Simulation summary

DFT-PBEsol run on L12 Fe3Ga (Pm-3m), (111) surface, 4.2 Å film finished: magnetization M = 1.83 μ_B/atom
DFT-r2SCAN run on WCo (P-6m2), (11-20) surface, 8.1 Å film finished: magnetization M = 0.60 μ_B/atom
WC run on VCo2Sn (Fm-3m) finished: magnetization M = 0.73 μ_B/atom; vs experiment: saturation moment per atom = 0.3 μB (L2_1)
HSE03 run on dysprosium tantalate (DyTaO4) (#13) (remark: not the ground state) finished: magnetization M = 0.83 μ_B/atom
DFT (LDA) run on Heusler Ni2MnSn (#225), (110) surface plane, 4.2 Å film finished: magnetization M = 1.15 μ_B/atom
DFT-PBEsol run on B2 CoFe finished: magnetization M = 2.25 μ_B/atom; vs experiment: saturation moment per atom = 2.42 μB (magnetization)
DFT-r2SCAN run on Fe3CoB2 (#42), (110) surface plane, 7.2 Å film finished: magnetization M = 1.47 μ_B/atom
vdW-DF-C09 run on TiBrCl (#129) finished: magnetization M = 0.67 μ_B/atom
DFT-PBEsol run on gold (Au), (111) film, about 12 Å thick, with Fe for the outermost Au finished: magnetization M = 1.19 μ_B/atom
DFT-PBEsol run on TiNb2Co9 (Cmmm) finished: magnetization M = 0.00 μ_B/atom
DFT-PBE run on HfTiV2O8 (#21) finished: magnetization M = 0.17 μ_B/atom
vdW-DF-C09 run on Mn2PdNi (#123), (110) surface plane, 8.1 Å film finished: magnetization M = 2.17 μ_B/atom
optB86b-vdW run on MnFePtCo (#99) finished: magnetization M = 2.11 μ_B/atom
DFT-PBE run on FeCrSi2 (#4) finished: magnetization M = 0.28 μ_B/atom
WC run on dicobalt boride (Co2B) (#140) finished: magnetization M = 0.60 μ_B/atom; vs experiment: saturation moment per atom = 0.507 μB (printed per 3d atom)
DFT-r2SCAN run on cobalt aluminide (CoAl), (100) film, about 8 Å thick (on the ordered crystal's own axes), with Ge for the outermost Al finished: magnetization M = 0.72 μ_B/atom
DFT-PBEsol run on NiFe (#12), (001) surface plane, 12.8 Å film finished: magnetization M = 1.67 μ_B/atom
DFT (LDA) run on FeB-type manganese monoboride, (001) surface plane, 6.1 Å film finished: magnetization M = 0.68 μ_B/atom
r²SCAN+rVV10 run on Heusler MnNi2Sb (#225), (110) surface plane, 8.4 Å film finished: magnetization M = 1.13 μ_B/atom
DFT (LDA) run on oP10-iron tetraboride, (010) surface plane, 5.3 Å film finished: magnetization M = 0.03 μ_B/atom
optB88-vdW run on TiMo, (010) film, about 12 Å thick ({110} on the underlying cubic axes), with Ni for the outermost Ti finished: magnetization M = 0.08 μ_B/atom
DFT-PBEsol run on BeCo (Pm-3m), (110) surface, 14.5 Å film finished: magnetization M = 0.23 μ_B/atom
DFT (LDA) run on Mn2Au5 (#12) finished: magnetization M = 1.18 μ_B/atom
DFT-PBEsol run on Co3Ge2 (#187), (11-20) surface plane, 7.7 Å film finished: magnetization M = 0.47 μ_B/atom
vdW-DF-cx run on Co3NiH4 (Pm-3m) finished: magnetization M = 0.42 μ_B/atom
DFT-PBEsol run on RhCo (#166), (10-11) surface plane, 9.0 Å film finished: magnetization M = 0.95 μ_B/atom
DFT (LDA) run on spinel cobalt rhodite finished: magnetization M = 0.43 μ_B/atom
DFT-PBEsol run on Ni9Al2Ge (#164), (0001) surface plane, 12.2 Å film (remark: doubtful) finished: magnetization M = 0.00 μ_B/atom
DFT (LDA) run on Mn4Co3IrSi4 (#6) finished: magnetization M = 0.83 μ_B/atom
DFT-PBE run on FePdSn2Pb2 (C2) finished: magnetization M = 0.31 μ_B/atom
DFT-PBE run on RuCo5Ni (#8), (010) surface plane, 5.1 Å film finished: magnetization M = 1.39 μ_B/atom
DFT-PBE run on chromium silicon telluride (CrSiTe3), sheet finished: magnetization M = 0.60 μ_B/atom